DFT results

According to r2SCAN meta-GGA, CrMoCN (P-6m2, hexagonal) has an energy of formation of -0.23 eV/atom.
At the r2SCAN meta-GGA level, ordered Ga₀.₈Al₀.₂P (R3m, rhombohedral) shows a computed smallest direct gap of 2.203 eV.
At the MS2 level, ordered Al₀.₂₅In₀.₅Ga₀.₂₅As₀.₅P₀.₅ (Cmm2, orthorhombic) (remark: doubtful: it includes the strain energy of another functional's geometry) shows an energy of mixing from AlIn2GaAs4 and AlIn2GaP4 in the P-42m structure of 6.466 meV/atom.
At the PBE+D3(BJ) level, a neutral Se vacancy in HfSSe (P3m1) (under +1.5% of biaxial strain in the (0001) plane, 27-atom cell) shows a mean outward shift of the defect site's first shell of neighbours of 0.319 Å and a largest shift of a host atom of 0.320 Å.
At the GGA-PBEsol level, a (010) thin film of PbCO₃ (approximately 8 Å thick) shows an electron affinity of 3.31 eV.
At the GGA-PBEsol level, alpha-Li₂O shows a computed band gap of 4.92 eV. In the lab, Li2O (Fm-3m) shows an optical gap of 6.6 eV (optical absorption).
According to GGA-PBEsol, Na2Ag2Sb4Se7S (Cm) has a density of 5.875 g/cm³, a mean distance to the nearest neighbour of 2.804 Å, a lattice constant a of 14.01 Å, a lattice constant b of 8.112 Å, a lattice constant c of 8.139 Å and a β of the conventional cell of 125.4 °.
At the GGA-PBE level, Ru₂ZnSi (P4/mmm, tetragonal) (remark: doubtful: it includes the strain energy of another functional's geometry) shows an energy of formation of -0.33 eV/atom.
At the GGA-PBEsol level, lithium-site magnesium (next to 2 Br and 4 Cl) in ordered LiCl₀.₅Br₀.₅ (P4/mmm, tetragonal) (1 out of 16) (remark: doubtful: it includes the strain energy of another functional's geometry) shows a substitution energy of 2.79 eV.
At the r2SCAN+rVV10 level, the Cr₂In(101) surface (I4/mmm, tetragonal) (8.6 Å thick) (remark: doubtful: it includes the strain energy of another functional's geometry) shows a surface energy of 2.04 J/m2.
At the GGA-PBEsol level, the IrAl₃(11-20) surface (R-3m, rhombohedral) (4.3 Å thick) shows a work function of 4.50 eV.
At the DFT-LDA level, ordered Cs₀.₅K₀.₅Cl (P4/mmm, tetragonal) shows a bulk modulus of 26 GPa.
At the GGA-PBE level, a (100) thin film of TaW (approximately 8 Å thick) shows a lattice constant a of 4.549 Å, a lattice constant b of 4.622 Å, a mean distance to the nearest neighbour of 2.692 Å and a height between the outermost atoms of 6.310 Å.
According to GGA-PBE, Hf₂N₂O (C2/m, monoclinic) (remark: doubtful: it includes the strain energy of another functional's geometry) has an energy of formation of -2.18 eV/atom.
At the GGA-PBEsol level, a neutral vacant scandium site in Sc₂YGaN₄ (Pmmm, orthorhombic) (supercell size: 32 atoms) shows a mean outward shift of the defect site's first shell of neighbours of 0.143 Å and a largest shift of a host atom of 0.181 Å.
According to GGA-PBE, a neutral Te vacancy in hexagonal FeTe (P63/mmc) (32-atom cell) has a density of states within about 0.4 eV of the Fermi level of 1.045 states/eV per atom, a spin polarisation near the Fermi level of -40.21 %, a net spin moment of the cell of 33.13 μB and a largest spin moment on one atom of 2.195 μB.
According to GGA-PBEsol, Pb4SnS5 (C2/m) has a density of 7.279 g/cm³, a mean distance to the nearest neighbour of 2.913 Å, a lattice constant a of 13.76 Å, a lattice constant b of 4.151 Å, a lattice constant c of 10.16 Å and a β of the conventional cell of 119.5 °.
According to r2SCAN meta-GGA, ordered Mg₀.₃₇₅Cd₀.₁₂₅Zn₀.₅O (Pm, monoclinic) has a computed widest gap near the Fermi level of 1.865 eV and a computed gap between filled and empty levels of 1.865 eV.
According to GGA-PBE, the ordered Hf₀.₅Ti₀.₅Si(100) surface (Pmn2₁, orthorhombic) (7.4 Å thick) has a density of states within about 0.2 eV of the Fermi level of 0.591 states/eV per atom.
According to PW91, the Ru₂CuAl(100) surface (Pmn2₁, orthorhombic) (6.5 Å thick) (remark: doubtful: it includes the strain energy of another functional's geometry) has a surface energy of 1.50 J/m2.
At the rev-vdW-DF2 level, a neutral fluorine interstitial in Ge₂As₂Te₅ (P-3m1, trigonal) (supercell size: 36 atoms) shows a largest shift of a host atom of 0.065 Å.
At the GGA-PBE level, the (110) surface of InLiO (P4/mmm) (10.7 Å film) shows a mean distance to the nearest neighbour of 2.116 Å, a distance between the film's outermost nuclei of 9.159 Å and a shortest distance between two atoms of 1.971 Å.
At the HSE06@PBE level, the rutile-type SiO₂(100) surface (6.3 Å thick) shows a computed smallest direct gap of 6.500 eV. In experiments on bulk SiO2 (P42/mnm), the optical gap is 8.75 eV (single crystal, 290 K, optical absorption threshold).
At the B3LYP level, a neutral carbon-on-silicon antisite (site 2 of 2) in SnSi₅C₆ (P31m, trigonal) (supercell size: 36 atoms) shows a computed widest gap near the Fermi level of 3.828 eV and a computed gap between filled and empty levels of 3.828 eV.